DFT results

LaYTa2O8 (P2)
functional: MACE-MPA-0 (machine-learned potential)
volume: 13.4 Å³/atom

MgZn2O3 (P3m1), Ga_Zn (site 3 of 4), 1/12 substitution
functional: LDA
calculated widest gap near the Fermi level: 1.129 eV
calculated gap between filled and empty levels: 0.000 eV
expt.: MgZn2O3 (alloy, P63mc): band gap = 3.99 eV (film, optical transmission)

(100)-oriented RhCuAl4 surface (I422), 11.9 Å slab
functional: LDA
surface energy: 1.80 J/m2

(100)-oriented Pd4S surface (P-42_1c), 5.1 Å slab
functional: r2SCAN
density of states within about 0.2 eV of the Fermi level: 0.952 states/eV per atom

In2SbBi, Si_Bi (site 2 of 3) in a sheet, 1/6 substitution
functional: r2SCAN
remark: doubtful
density of states within about 0.4 eV of the Fermi level: 0.318 states/eV per atom

Mo2SSe3 (Pmn2_1), free-standing 2D crystal, 2-layer slab
functional: HSEsol
remark: doubtful
electron affinity: 4.39 eV

2H-WSe2 (P6_3/mmc), W_i[0], 24-atom simulation cell
functional: rev-vdW-DF2
remark: doubtful: the cells may differ in a second way, such as a distortion that only some of them made, so their differences needn't come from the stated change
largest shift of a host atom: 1.236 Å

HfZrO4 (P2_1/m)
functional: PBEsol
lattice constant a: 6.267 Å
lattice constant b: 3.571 Å
lattice constant c: 6.269 Å
density: 8.440 g/cm³
mean distance to the nearest neighbour: 2.065 Å
β of the conventional cell: 110.6 °

Hg3PbS4 (Pm-3m)
functional: PET-OMat-S (machine-learned potential)
volume: 22.9 Å³/atom

In3Ga3S3TeSe2, free-standing 2D crystal
functional: PBEsol
remark: doubtful: the cell and its end members may not have kept one structure
energy of mixing from InGaSSe and InGaSTe as such sheets: -3.197 meV/atom

Nb2CAl (R-3m)
functional: LDA
density of states within about 0.4 eV of the Fermi level: 0.552 states/eV per atom

NaMo3Se3 (P6_3/m), Sr_Na, 1/4 substitution
functional: PET-MAD-S 1.6 (machine-learned potential)
substitution energy: -1.76 eV

La2TiMoN4 (P-6m2), C_i[0], 32-atom simulation cell
functional: PBEsol
largest shift of a host atom: 0.541 Å

YMn6Si4Ge2 (P6/mmm)
functional: PBE
volume: 13.8 Å³/atom

(111)-oriented diamond cubic Si surface (Fd-3m), 9.4 Å thick hydrogen-passivated film
functional: PBEsol
surface energy relative to the bulk and H2 molecules: 0.159 J/m²

WSSe (R3m), free-standing 2D crystal, 1 ML
functional: MS2
remark: doubtful
ionization energy: 5.90 eV

Hf3Zr2N5 (R-3m)
functional: MACE-MPA-0 (machine-learned potential)
elastic constant C44: 151.5 GPa

TaSSe (P6_3mc)
functional: PBE+D3(BJ)
volume: 19.7 Å³/atom

MnAlGe, (100) thin film, around 8 angstroms thick, outermost manganese swapped out for hafnium
functional: r2SCAN
density of states within about 0.2 eV of the Fermi level: 0.339 states/eV per atom
spin polarisation near the Fermi level: -49.18 %
largest spin moment on one atom: 2.794 μB

W3Re (R-3m)
functional: PET-OMat-S (machine-learned potential)
volume: 15.9 Å³/atom

ScAgP2S6 (P-31c), free-standing 2D crystal, 2-layer slab
functional: LDA
ionization energy: 6.07 eV

(10-10)-oriented Ga3ScAl2N6 surface (P31m), 9.7 Å slab
functional: PBEsol
surface energy: 2.08 J/m2

Ge-I
functional: PBE+D3
density of states within about 0.2 eV of the Fermi level: 0.016 states/eV per atom

Mg3SbAs (C2/m)
functional: PBE+D3(BJ)
energy of formation: -0.44 eV/atom